Simulation summary

4H-silicon carbide, -3.6% biaxial strain in the (0001) plane, other dimensions held; HSE06+BSE; n(589 nm) with excitonic effects 2.615 [expt.: unstrained SiC (4H, P63mc): refractive index 2.712]
Cl$_{5}$CuFLiSr (space group #1); DFT-HSE06; formation enthalpy -1.65 eV per atom
ScNi (space group Pm-3m); PET-OMAD-S (machine-learned potential); V/N 15.2 Å3/atom [expt.: volume 15.94 Å³/atom (diffraction)]
F$_{4}$Fr$_{5}$H (space group #87); PET-MAD-S 1.6 (machine-learned potential); lowest Γ-point phonon frequency excluding acoustic modes (imaginary reported as negative) 25.67 cm-1